InAl₂Co₄Mn in #47 by PET-OMat-S (machine-learned potential) → volume 13 Å³/atom
wurtzite GaAs in P63mc, -3% biaxial strain in the (11-20) plane by PET-OMAD-S (machine-learned potential) → volume 22 Å³/atom; vs measured: unstrained GaAs (F-43m): volume = 22.59 Å³/atom (diffraction)
CoYSm in #71 by PET-OMat-S (machine-learned potential) → volume 25 Å³/atom
SrCaTe4 in P4/nbm, +0.8% uniaxial strain along [110] by DFT (r2SCAN) → volume 34 Å³/atom
PdPt3Si4 in P-1 by DFT-PBEsol → volume 15 Å³/atom
ordered Cd₀.₆Mg₀.₄Te in #160 by PET-OMAD-S (machine-learned potential) → volume 34 Å³/atom
IrLa₂O₅ in #87, external pressure of 5 GPa by PET-OMAD-S (machine-learned potential) → volume 14 Å³/atom
PdMo in #51, +3% (100) biaxial strain by DFT-PBEsol → volume 15 Å³/atom
NbBaS₃ in #221, +0.5% (001) biaxial strain by DFT (r2SCAN) → volume 23 Å³/atom
Ir₂₁B₆Sn₂ in #225, external pressure of 10 GPa by DFT (r2SCAN) → volume 13 Å³/atom
Pt₇PdW₂Mo₂ in #25 by DFT (r2SCAN) → volume 15 Å³/atom
Mo₄W₂Nb in #12, +0.8% axial strain in the [001] direction by DFT-PBEsol → volume 16 Å³/atom
chalcopyrite magnesium silicon arsenide by DFT-PBEsol → volume 23 Å³/atom
ordered Sn₀.₅Ge₀.₂₅Si₀.₂₅ in #166 by GFN1-xTB (tight binding) → volume 28 Å³/atom
GaW in #141 by DFT-PBEsol → volume 15 Å³/atom
Nb3Si2 in P4/mbm, +0.8% biaxial strain in the (100) plane by MACE-MPA-0 (machine-learned potential) → volume 16 Å³/atom
SiSe₂ (silicon diselenide) in #194 by rVV10 → volume 21 Å³/atom; vs measured: SiSe2 (Ibam): volume = 28.28 Å³/atom (diffraction)
La2NiAl4Ge2 in I4/mmm by MACE-MPA-0 (machine-learned potential) → volume 21 Å³/atom
BiBaLi in #194 by DFT (r2SCAN) → volume 33 Å³/atom
AlGa₄As₂Sb₃ in #44 by DFT (r2SCAN) → volume 26 Å³/atom
BeNaAgSiSe4 in C2 by DFT (r2SCAN) → volume 23 Å³/atom
PtSn₂HfS₈ in #156 by r2SCAN+rVV10 → volume 22 Å³/atom
ordered Sn₀.₅Ge₀.₅S in #166 by DFT (r2SCAN) → volume 22 Å³/atom
PtCoBr₆ in #12, magnetic ordering: ferromagnetic by rVV10 → volume 28 Å³/atom